{"compound": "ordered InTe0.375Se0.375S0.25", "space_group": "#156", "system": "Si at the In position (site 4 of 8), 4.17% Si substitution", "method": "PBE+D3(BJ)", "a-axis lattice constant [angstrom]": 4.094, "c-axis lattice parameter [angstrom]": 33.40, "average distance from the dopant site to its 4 nearest neighbors [angstrom]": 2.421, "volumetric strain based on volume per atom [%]": -0.577}
{"compound": "ordered LiCl0.75Br0.25", "space_group": "#65", "system": "Se at the Br position, site fraction 1/4", "method": "PET-OMat-S (machine-learned potential)", "ΔE_sub [eV]": 2.37}
{"compound": "Co5Pd", "space_group": "#155", "system": "Ru at the Co position (next to 9 Co and 3 Pd), site fraction 1/20", "method": "SevenNet-l3i5 (machine-learned potential)", "ΔE_sub [eV]": 0.28}
{"compound": "yttrium orthoniobate (YNbO4)", "space_group": "#13", "system": "(001) slab, d_slab = 5.3 Å", "method": "RPBE", "ionization potential [eV]": 6.85}
{"compound": "GaAl2As2P", "space_group": "#8", "method": "MACE-MPA-0+D3(BJ) (machine-learned potential)", "E_form [eV atom⁻¹]": -0.44}
{"compound": "Mg2GeO2Se2", "space_group": "#8", "method": "GGA-PBEsol", "mean interatomic distance between germanium and its 2 nearest neighbouring atoms [angstrom]": 1.803}
{"compound": "nickel trialuminide (NiAl3)", "space_group": "#166", "system": "(11-20) slab, d_slab = 4.2 Å", "method": "EAM (force field)", "surface energy per unit area [J/m²]": 1.37}
{"compound": "1T-stannic selenide", "system": "sheet, N = 4 layers", "method": "r²SCAN+D3(BJ)", "computed smallest valence-to-conduction band gap at the same k-point [eV]": 1.274, "lab value": "bulk SnSe2 (P-3m1): smallest direct gap 1.62 eV (optical measurement)"}